Relaxed structures from a DFT study of B on Hf's site in HfO2 (P21/c); B relaxed off the site, like an interstitial beside a vacancy

They can include metastable forms, forms that only their symmetry keeps from distorting, and reference structures, such as a clean host or a free molecule. Many lattices were held, and may come from another functional.

A supercell with the defect (1 B, 23 Hf and 48 O atoms, charge +3), relaxed in r2SCAN:
72
Lattice="5.95 -5.1583 -5.2013 5.95 5.1583 -5.2013 9.3195 0 5.1823" pbc="T T T"
O 12.71 0.917 -8.382
O 11.369 1.235 -7.893
O 11.911 -1.398 -7.758
O 13.522 1.07 -7.186
O 8.519 0.863 -7.008
Hf 10.102 -0.307 -6.678
Hf 15.237 -0.231 -6.727
Hf 7.294 2.333 -6.289
O 14.021 -1.65 -5.984
O 8.976 3.432 -5.974
O 8.923 -1.806 -5.852
O 15.874 1.239 -5.347
O 10.79 1.265 -5.338
O 6.226 -1.243 -5.125
O 11.306 -1.247 -5.116
O 16.386 -1.245 -5.132
O 6.339 3.868 -4.859
O 13.176 1.646 -4.495
O 8.044 1.604 -4.431
Hf 14.804 -2.354 -4.165
Hf 9.896 -2.301 -4.075
Hf 9.691 2.731 -4.134
Hf 14.818 2.809 -4.081
Hf 6.844 0.165 -3.683
Hf 11.975 0.248 -3.702
Hf 17.052 0.202 -3.718
B 6.904 4.117 -3.589
O 13.623 -0.897 -3.388
O 8.274 4.137 -3.359
O 8.502 -1.046 -3.343
O 18.736 -0.974 -3.302
O 10.301 -3.84 -2.74
O 5.274 1.288 -2.693
O 10.388 1.307 -2.739
O 15.526 1.312 -2.737
O 15.94 -1.319 -2.556
O 5.727 -1.362 -2.508
O 10.906 -1.319 -2.499
O 10.726 3.843 -2.521
O 12.73 0.965 -1.872
O 12.652 -4.264 -1.827
O 7.628 0.868 -1.845
O 2.448 0.886 -1.742
Hf 14.37 -0.184 -1.55
Hf 4.139 -0.206 -1.528
Hf 9.312 -0.227 -1.517
Hf 16.478 -2.753 -1.237
Hf 11.498 -2.795 -1.067
Hf 6.444 2.273 -1.072
Hf 11.5 2.374 -1.099
Hf 6.366 -2.633 -0.979
O 13.166 -1.631 -0.777
O 8.085 -1.629 -0.718
O 13.24 3.499 -0.737
O 15.024 -3.771 -0.246
O 9.946 1.257 -0.162
O 4.816 1.257 -0.092
O 15.028 1.262 -0.133
O 10.417 -1.274 0.132
O 5.31 -1.241 0.135
O 12.302 -3.503 0.769
O 7.166 1.664 0.769
O 12.228 1.668 0.761
Hf 13.972 -2.345 0.992
Hf 13.913 2.713 1.063
Hf 5.982 0.21 1.531
Hf 11.053 0.191 1.508
O 12.746 -0.892 1.805
O 7.636 -0.922 1.864
O 9.485 1.326 2.408
O 9.961 -1.313 2.785
Hf 8.423 -0.153 3.716

A supercell with the defect (1 B, 47 Hf and 96 O atoms, charge +3), relaxed in r2SCAN:
144
Lattice="-4.2297 10.3166 -5.1886 -4.2297 -10.3166 -5.1886 -6.8102 0 10.3962" pbc="T T T"
B -7.482 -1.056 -8.775
O -7.614 0.973 -8.342
O -8.966 1.28 -7.877
O -8.418 -1.377 -7.739
O -6.845 1.053 -7.108
O -6.817 -4.27 -6.998
Hf -10.221 -0.257 -6.671
Hf -7.984 -2.847 -6.204
Hf -8.059 2.527 -6.132
O -6.326 -1.654 -5.944
O -6.329 3.513 -5.915
O -4.449 -8.933 -5.417
O -4.485 -3.898 -5.302
O -4.533 1.232 -5.336
O -9.577 1.266 -5.311
O -4.475 6.407 -5.29
O -9.071 -1.258 -5.103
O -7.237 -3.472 -4.374
O -7.23 1.666 -4.422
O -7.269 6.849 -4.383
Hf -5.527 -7.497 -4.192
Hf -10.636 -2.364 -4.08
Hf -5.536 -2.365 -4.09
Hf -5.541 2.799 -4.081
Hf -5.589 7.893 -4.103
Hf -8.443 -4.965 -3.66
Hf -3.335 -4.953 -3.668
Hf -8.425 0.194 -3.666
Hf -3.344 0.207 -3.677
Hf -3.356 5.357 -3.672
Hf -8.455 5.376 -3.623
O -6.724 -6.037 -3.398
O -11.82 -0.859 -3.369
O -6.721 -0.887 -3.368
O -6.756 4.262 -3.355
O -10 -3.831 -2.682
O -4.887 -3.836 -2.695
O -9.992 1.312 -2.699
O -4.9 1.325 -2.699
O -4.926 6.484 -2.67
O -4.441 -6.5 -2.485
O -9.503 -1.327 -2.483
O -4.395 -1.332 -2.479
O -4.42 3.834 -2.478
O -9.538 3.82 -2.449
O -7.7 -4.287 -1.786
O -2.572 -4.28 -1.807
O -7.677 0.865 -1.794
O -2.592 0.886 -1.809
O -7.704 6.031 -1.763
O -12.819 0.876 -1.713
Hf -6.013 -5.355 -1.52
Hf -11.091 -0.204 -1.504
Hf -5.966 -0.222 -1.501
Hf -5.994 4.935 -1.492
Hf -8.858 -2.78 -1.072
Hf -3.759 -2.796 -1.078
Hf -8.843 2.346 -1.088
Hf -3.781 2.367 -1.075
Hf -8.89 7.519 -1.057
O -7.16 -6.858 -0.765
O -12.239 -1.719 -0.779
O -7.14 -1.712 -0.782
O -1.981 -1.706 -0.768
O -7.152 3.428 -0.787
O -2.079 3.492 -0.799
O -7.157 8.606 -0.78
O -12.3 3.351 -0.64
O -10.435 -3.894 -0.094
O -5.328 -3.901 -0.104
O -5.313 1.244 -0.093
O -10.454 1.27 -0.092
O -10.435 6.397 -0.087
O -5.339 6.398 -0.075
O -9.941 -6.403 0.099
O -4.81 -1.257 0.125
O -9.942 -1.246 0.119
O -9.916 3.924 0.137
O -4.846 3.892 0.117
O -4.876 -6.391 0.157
O -8.146 -8.62 0.824
O -13.2 -3.483 0.806
O -8.114 -3.457 0.816
O -8.141 1.715 0.821
O -2.963 1.67 0.79
O -8.126 6.906 0.828
Hf -6.453 -7.543 1.115
Hf -11.495 -2.414 1.054
Hf -6.401 -2.371 1.09
Hf -6.407 2.782 1.093
Hf -11.328 2.87 1.125
Hf -9.289 -4.941 1.511
Hf -9.288 0.204 1.512
Hf -4.175 0.207 1.524
Hf -9.255 5.414 1.533
O -12.928 -0.995 1.849
O -7.592 -0.878 1.803
O -7.563 4.307 1.788
O -7.634 -6.083 1.871
O -2.429 -0.894 1.851
O -12.716 4.148 1.864
O -5.804 -3.852 2.516
O -10.847 -3.836 2.489
O -10.93 1.317 2.458
O -5.73 1.307 2.489
O -10.857 6.479 2.504
O -10.398 -6.484 2.665
O -10.488 -1.322 2.685
O -5.269 -1.334 2.723
O -10.333 3.841 2.716
O -5.271 3.817 2.709
O -10.389 9.004 2.797
O -8.582 -4.336 3.433
O -8.6 0.831 3.406
O -3.381 0.893 3.397
O -8.54 6.032 3.41
Hf -6.878 -5.395 3.713
Hf -11.936 -5.342 3.67
Hf -11.929 -0.25 3.693
Hf -6.853 -0.224 3.684
Hf -11.924 4.943 3.699
Hf -6.828 4.94 3.674
Hf -9.817 -7.903 3.981
Hf -9.725 -2.807 4.129
Hf -9.734 2.347 4.124
Hf -4.632 2.36 4.116
Hf -9.71 7.504 4.12
O -8.026 -1.726 4.4
O -8.024 3.431 4.362
O -6.203 1.246 5.058
O -10.76 -6.389 5.285
O -10.793 -1.253 5.295
O -5.729 -1.26 5.338
O -10.805 3.893 5.311
O -10.641 9.034 5.546
O -8.977 -3.474 6.002
O -9.017 1.716 5.985
Hf -7.298 2.798 6.227
Hf -7.29 -2.361 6.309
Hf -5.079 0.195 6.72
O -8.44 -0.851 7.01
O -8.458 4.287 6.985
O -6.64 1.331 7.615
Hf -7.701 -0.142 8.908

A supercell with the defect (1 B, 23 Hf and 48 O atoms, charge +3), relaxed in HSE06:
72
Lattice="5.9533 -5.1465 -5.1997 5.9533 5.1465 -5.1997 9.3196 0 5.1751" pbc="T T T"
O 12.705 0.874 -8.371
O 11.402 1.219 -7.895
O 11.897 -1.4 -7.747
O 13.528 1.087 -7.23
O 8.524 0.874 -7.016
Hf 10.093 -0.304 -6.67
Hf 15.235 -0.229 -6.726
Hf 7.294 2.333 -6.28
O 14.008 -1.628 -5.969
O 8.965 3.439 -5.955
O 8.915 -1.795 -5.837
O 15.882 1.239 -5.348
O 10.796 1.268 -5.338
O 6.217 -1.237 -5.124
O 11.295 -1.242 -5.109
O 16.377 -1.241 -5.134
O 6.336 3.856 -4.839
O 13.186 1.63 -4.511
O 8.052 1.586 -4.443
Hf 14.8 -2.345 -4.168
Hf 9.892 -2.292 -4.07
Hf 9.686 2.725 -4.134
Hf 14.814 2.804 -4.082
Hf 6.844 0.166 -3.679
Hf 17.053 0.204 -3.718
Hf 11.976 0.251 -3.699
B 6.892 4.116 -3.569
O 13.613 -0.904 -3.374
O 8.496 -1.046 -3.331
O 18.727 -0.981 -3.29
O 8.262 4.108 -3.337
O 10.304 -3.831 -2.74
O 5.278 1.28 -2.691
O 10.396 1.306 -2.738
O 15.532 1.311 -2.739
O 15.93 -1.311 -2.559
O 5.715 -1.362 -2.508
O 10.895 -1.311 -2.497
O 10.716 3.838 -2.521
O 7.631 0.878 -1.855
O 12.739 0.981 -1.887
O 12.654 -4.239 -1.845
O 2.45 0.896 -1.753
Hf 14.367 -0.178 -1.554
Hf 4.134 -0.206 -1.531
Hf 9.307 -0.221 -1.519
Hf 16.476 -2.743 -1.247
Hf 11.496 -2.784 -1.066
Hf 6.441 2.268 -1.068
Hf 11.502 2.373 -1.098
Hf 6.367 -2.625 -0.976
O 13.155 -1.611 -0.767
O 8.077 -1.617 -0.71
O 13.234 3.507 -0.725
O 15.021 -3.752 -0.265
O 9.951 1.259 -0.166
O 4.816 1.258 -0.09
O 15.032 1.266 -0.136
O 10.405 -1.27 0.132
O 5.301 -1.24 0.132
O 12.236 1.655 0.744
O 12.308 -3.505 0.751
O 7.169 1.65 0.757
Hf 13.969 -2.339 0.98
Hf 13.913 2.71 1.06
Hf 5.974 0.211 1.528
Hf 11.054 0.193 1.505
O 12.735 -0.902 1.813
O 7.621 -0.928 1.87
O 9.49 1.326 2.398
O 9.946 -1.306 2.784
Hf 8.41 -0.145 3.701

A supercell with the defect (1 B, 23 Hf and 48 O atoms, charge +3), relaxed in PBEsol:
72
Lattice="5.9388 -5.1564 -5.1834 5.9388 5.1564 -5.1834 9.2859 0 5.1461" pbc="T T T"
O 12.676 0.865 -8.365
O 11.351 1.219 -7.873
O 11.863 -1.397 -7.73
O 13.5 1.067 -7.189
O 8.482 0.854 -6.967
Hf 10.073 -0.313 -6.657
Hf 15.204 -0.237 -6.711
Hf 7.265 2.331 -6.259
O 13.982 -1.657 -5.983
O 8.952 3.423 -5.965
O 8.905 -1.816 -5.844
O 15.821 1.237 -5.326
O 10.752 1.262 -5.324
O 6.215 -1.236 -5.116
O 11.28 -1.245 -5.104
O 16.342 -1.24 -5.134
O 6.309 3.899 -4.854
O 13.132 1.659 -4.475
O 8.009 1.625 -4.399
Hf 14.764 -2.345 -4.162
Hf 9.874 -2.298 -4.066
Hf 9.663 2.743 -4.123
Hf 14.782 2.815 -4.079
Hf 6.816 0.174 -3.669
Hf 16.99 0.212 -3.717
Hf 11.93 0.254 -3.695
B 6.87 4.177 -3.571
O 8.481 -1.031 -3.351
O 13.588 -0.879 -3.4
O 8.254 4.151 -3.352
O 18.678 -0.952 -3.327
O 10.276 -3.832 -2.722
O 5.252 1.29 -2.676
O 10.347 1.312 -2.729
O 15.466 1.315 -2.729
O 15.894 -1.318 -2.571
O 5.708 -1.368 -2.51
O 10.881 -1.315 -2.502
O 10.701 3.842 -2.529
O 12.679 0.947 -1.859
O 12.61 -4.284 -1.809
O 7.594 0.85 -1.824
O 2.431 0.875 -1.724
Hf 14.33 -0.188 -1.559
Hf 4.129 -0.209 -1.525
Hf 9.289 -0.232 -1.521
Hf 16.421 -2.755 -1.25
Hf 11.455 -2.801 -1.075
Hf 6.414 2.269 -1.072
Hf 11.458 2.37 -1.104
Hf 6.34 -2.643 -0.982
O 13.127 -1.645 -0.805
O 13.204 3.476 -0.767
O 8.066 -1.651 -0.741
O 14.974 -3.765 -0.249
O 9.905 1.255 -0.162
O 4.791 1.254 -0.087
O 14.973 1.262 -0.135
O 10.387 -1.27 0.111
O 5.293 -1.237 0.12
O 12.25 -3.482 0.769
O 7.13 1.684 0.778
O 12.176 1.69 0.762
Hf 13.926 -2.337 0.969
Hf 13.872 2.723 1.046
Hf 5.958 0.215 1.522
Hf 11.007 0.2 1.491
O 7.621 -0.902 1.834
O 12.709 -0.871 1.766
O 9.438 1.328 2.396
O 9.933 -1.313 2.753
Hf 8.402 -0.161 3.699
